CdF2 [P-3m1]
functional: DFT-LDA
mean atomic volume: 12.0 Å³ per atom
measured: CdF2 (Fm-3m): volume = 13.03 Å³/atom (diffraction)